[PET-OMat-S (machine-learned potential)] CrVO3 [R3c], +1% (0001) biaxial strain: energy relative to the unstrained cell = 2.171 meV/atom, mean in-plane stress, positive in tension = 3.298 GPa
[optB88-vdW] MgY2NiAg [Cmmm], +1.5% biaxial strain in the (100) plane (remark: doubtful): density of states within about 0.2 eV of the Fermi level = 0.740 states/eV per atom
[PBEsol] Hf4MoTa5Si6 [P3]: volume = 16.5 Å³ per atom
[GW (G0W0@PBE)] CsRbHfF6 [P3m1]: computed smallest direct gap = 10.72 eV
[LDA] WMoSi4 [C2/m], +3% strain along [001], no Poisson relaxation: computed band gap = 0.00 eV
[CHGNet 0.3.0 (machine-learned potential)] BaTiO3 [I4/m]: volume = 15.9 Å³ per atom; vs measured: BaTiO3 (R3m): volume = 12.83 Å³/atom (diffraction)
[PBE] Sr2FeVO6 [P4/mmm]: density of states within about 0.2 eV of the Fermi level = 0.266 states/eV per atom, spin polarisation near the Fermi level = -32.62 %, largest spin moment on one atom = 2.640 μB
[HSE03] SbInNi2O6 [R3], +2% (0001) biaxial strain: computed smallest direct gap = 2.377 eV, largest spin moment on one atom = 1.690 μB; vs measured: SbInNi2O6 (R3): ordered moment = 1.89 μB (for Ni, at 1.7 K, by neutron diffraction, on a powder)
[PBE+U] BaEu2Zr2Te7 [Cccm]: magnetic moment = 1.16 μB per atom
[PBEsol] rock-salt ZnS [Fm-3m]: longitudinal speed of sound in a polycrystal = 5.701 km/s, transverse speed of sound in a polycrystal = 3.132 km/s, elastic Debye temperature = 413.9 K; vs measured: ZnS (sphalerite, F-43m): longitudinal speed of sound = 5.31 km/s (mean value for mineral), transverse speed of sound = 2.56 km/s; ZnS (β (cubic), F-43m): Debye temperature = 340 K (single crystal)
[r²SCAN] HfMoN2 [P-6m2]: density of states within about 0.2 eV of the Fermi level = 0.549 states/eV per atom, mean Fermi velocity = 2.645 10⁵ m/s
[PBE] Pb4Sn3S5Se2 [R3m]: lattice constant a = 4.242 Å, lattice constant c = 72.75 Å, density = 6.604 g/cm³, mean distance to the nearest neighbour = 2.979 Å, shortest distance from S to its first shell of neighbours = 2.942 Å, longest distance from S to its first shell of neighbours = 3.007 Å
[rev-vdW-DF2] α-Bi2SeO5 [Aem2], -4.5% biaxial strain in the (100) plane: electron effective mass = 0.77 electron masses
[LDA] AlCu [P-6m2]: density of states within about 0.2 eV of the Fermi level = 0.241 states/eV per atom, mean Fermi velocity = 8.183 10⁵ m/s
[HSE06] B3 BeSe, [111] axis strained uniaxially by -1.2%: computed smallest direct gap = 5.498 eV; vs measured: unstrained BeSe (zincblende, F-43m): smallest direct gap = 5.5 eV (direct gap at zone centre)
[PBEsol] cubic perovskite CsHgF3 [Pm-3m], +2.4% biaxial strain in the (001) plane: volume = 19.8 Å³ per atom; vs measured: unstrained CsHgF3 (Pm-3m): volume = 19.09 Å³/atom (diffraction)